{"formula": "Ba3FeSn2O9", "sg": "P-3m1", "case": "-1.6% uniaxial strain along [11-20]", "xc": "GGA-PBEsol", "theoretical bandgap energy [eV]": 0.0}
{"formula": "CaFe2Si2", "sg": "I4/mmm", "measured": "a = 3.939 Å (powder X-ray diffraction)", "xc": "GGA-PBEsol", "lattice parameter along the a axis [Å]": 3.886, "unit cell dimension c [Å]": 9.847, "crystal density [g/cc]": 4.645, "avg. NN distance r_NN [Å]": 2.418, "min. Fe–1NN distance [Å]": 2.263, "largest Fe–ligand distance in the first coordination shell [Å]": 2.263}
{"formula": "LaNiRhSn₂", "sg": "P4/nmm", "xc": "PBEsol+DMFT", "largest local d moment surviving at long times in the paramagnet [μB]": 0.047, "maximum short-time (τ = 0) d-shell moment [μB]": 1.182, "mass enhancement factor": 1.119}
{"formula": "MgZn3Se4", "sg": "P-4m2", "xc": "BLYP", "remark": "without LO-TO splitting", "highest optical phonon frequency at Γ [cm⁻¹]": 327}
{"formula": "Nb₇Ta₂", "sg": "C2/m", "case": "at 4 GPa", "xc": "r²SCAN", "crystal density [g/cc]": 10.58, "avg. NN distance r_NN [Å]": 2.810, "min. Nb–1NN distance [Å]": 2.796, "largest Nb–ligand distance in the first coordination shell [Å]": 3.333, "volume change [%]": -2.107}
{"formula": "AuPd₃Sn₆", "sg": "R-3m", "xc": "HSE06", "atomic volume [Å³ per atom]": 22}
{"formula": "Pb3Zn5S8", "sg": "P3m1", "case": "on the lattice of Pb3Cd5S8", "xc": "r²SCAN", "avg. NN distance r_NN [Å]": 2.569, "average Zn-site bond length (4 nearest neighbors) [Å]": 2.494}
{"formula": "Ni2CuSn", "sg": "Fm-3m", "case": "+0.75% uniaxial strain along [001]", "measured": "unstrained Ni2CuSn (Fm-3m): volume 13.05 Å³/atom (diffraction)", "xc": "SevenNet-l3i5 (machine-learned potential)", "atomic volume [Å³ per atom]": 13}